First-principles data

We ran MACE-MPA-0 (machine-learned potential) on ZnGePAs (space group Cc, no. 9) and found that its formation enthalpy is -0.2 eV/atom. We ran HSE12 on Sr₂CuGaO₃S (100) (space group P4/nmm, no. 129) (7.7 Å slab) and found that its computed energy gap is 1.6 eV. In the lab, bulk Sr2CuGaO3S (P4/nmm) shows a band gap of 2.43 eV (powder, diffuse reflectance). We ran PET-MAD-S 1.6+D3(BJ) (machine-learned potential) on the (101) facet of Ga₂Te₅ (digallium pentatelluride) (space group I4/m, no. 87) (10.3 Å slab) and found that its specific surface energy is 0.4 J/m². We ran HSE06 on neutral antisite Sb on the Se sublattice (SbSe) in a sheet of SbSe₂ (supercell of 48 atoms, under selenium-rich conditions) (remark: doubtful: it includes the strain energy of another functional's geometry) and found that its formation energy E_f is -1.0 eV. We ran r2SCAN+D3(BJ) on a two-dimensional (2D) nanosheet of TlOCl (thallium oxychloride) (space group Pmmn, no. 59) (2 layers thick) and found that its energy of cleavage is 0.2 J/m². When InB₃P₂As₂ (space group Amm2, no. 38) is calculated with r²SCAN, the density of states N(E) averaged over approximately EF ± 0.4 eV is 0.036 states/eV per atom. We ran WC on Ba₃Pt₇Cu₂ (space group R3̄m, no. 166) and found that its density of states N(E) averaged over approximately EF ± 0.4 eV is 0.448 states/eV per atom. When neutral antisite Se on the Hg sublattice (SeHg) in HgGa₂Se₃Te (space group P1, no. 1) (relative to the pure elements, supercell of 35 atoms) is calculated with GGA-PBEsol, the formation energy E_f is 1.6 eV. We ran r²SCAN on Cs substituting for Ba in BaRhIrSn2 (space group I-4m2) (1 in 5) and found that its a-axis lattice constant is 4.472 Å, its cell length c is 12.32 Å, its average distance from the dopant site to its 16 nearest neighbors is 3.719 Å and its per-atom volume change ΔV/V0 is 1.811 %. When Au₈Ga₂Sb (110) (space group C2/m, no. 12) (7.5 Å slab) is calculated with PET-OMAD-S (machine-learned potential) (remark: doubtful: the cells may differ in a second way, such as a distortion that only some of them made, so their differences needn't come from the stated change), the specific surface energy is 0.7 J/m². We ran HSE06 on a neutral Ti vacancy (VTi) (site 1 of 2) in Al₄Ti₃C₆ (space group R3̄m, no. 166) (calculated in a cell of 52 atoms) and found that its density of states N(E) averaged over approximately EF ± 0.4 eV is 0.181 states/eV per atom. When RbCl₂F (010) (space group Cm, no. 8) (4.6 Å slab) is calculated with r²SCAN, the VBM depth below vacuum is 6.9 eV. We ran r²SCAN on TaNbN (010) (space group P2₁/m, no. 11) (6.2 Å slab) and found that its density of states N(E) averaged over approximately EF ± 0.2 eV is 0.707 states/eV per atom. We ran r²SCAN on a neutral Te vacancy (next to 3 Hf) in a sheet of Hf2TiTe6 (27-atom cell) and found that its thickness excluding van der Waals radii is 3.579 Å, its avg. 1NN radial relaxation around the defect (+ outward, − inward) is 0.334 Å and its max. displacement of host atoms is 0.351 Å. When MoPAs (110) (space group C2/m, no. 12) (8.9 Å slab) is calculated with r²SCAN, the specific surface energy is 1.3 J/m². We ran r²SCAN on the (100) facet of Na₃TaS₄ (sodium tetrathiotantalate) (space group I4̄2m, no. 121) (6.2 Å slab) and found that its specific surface energy is 0.2 J/m². We ran HSE06 on CdInPSe (112̄0) (space group R3m, no. 160) (8.4 Å slab) and found that its computed energy gap is 2.1 eV. When Se incorporated on the I sublattice (SeI) in ICl (iodine chloride) (space group Cmcm, no. 63) (substitution level 1/16) is calculated with r2SCAN+D3(BJ), the a-axis lattice constant is 6.813 Å, the lattice constant b is 4.850 Å, the cell length c is 8.301 Å, the average distance from the dopant site to its 2 nearest neighbors is 2.399 Å and the per-atom volume change ΔV/V0 is -1.163 %. We ran HSE06+D3 on Te incorporated on the Hf sublattice (TeHf) in HfS₃ (hafnium trisulfide) (space group P2₁/m, no. 11) (12.5% Te-doped) (remark: doubtful: the cells may differ in a second way, such as a distortion that only some of them made, so their differences needn't come from the stated change) and found that its computed widest DOS gap near the Fermi level EF is 1.954 eV and its computed gap between the highest occupied and lowest unoccupied levels is 1.954 eV. Experiment gives undoped HfS3 (ZrSe3 type, P21/m) an optical gap of 2.8 eV (optical absorption). When Pb2SnSTe2 (space group P3m1) is calculated with LDA, the computed widest DOS gap near the Fermi level EF is 0.327 eV and the computed gap between the highest occupied and lowest unoccupied levels is 0.327 eV. We ran GGA-PBEsol on W₂MoGe₃Si₃ (110) (space group I4mm, no. 107) (6.9 Å slab) and found that its density of states N(E) averaged over approximately EF ± 0.2 eV is 0.709 states/eV per atom. When Hf₂TaSe₆ (space group C2/m, no. 12) is calculated with LDA (remark: doubtful: it includes the strain energy of another functional's geometry), the formation enthalpy is -1.1 eV/atom. We ran LDA on Br incorporated on the Se sublattice (BrSe) (site 1 of 4) in In₇GaSe₄S₄ (space group P1, no. 1) (substitution level 1/8) (remark: doubtful: the moment doesn't fit the electron count, so bands are partly filled on this k-mesh) and found that its total spin moment ms of the cell is 0.556 μ_B and its largest single-site spin moment (m_max) is 0.036 μ_B. When TiSiC₂ (100) (space group P4̄m2, no. 115) (14.3 Å slab) is calculated with MS-PBEl, the computed energy gap is 0.7 eV.